B2 AlIr (Pm-3m, cubic), uniaxial strain ∥ [110]: +3% | SCAN | volume: 13.3 Å³/atom
β-acetonitrile (C2H3N), uniaxial strain ∥ [010]: +4.5% | rVV10 | volume: 9.7 Å³/atom [expt.: unstrained C2H3N (Cmc21): volume 10.74 Å³/atom (206 K, diffraction)]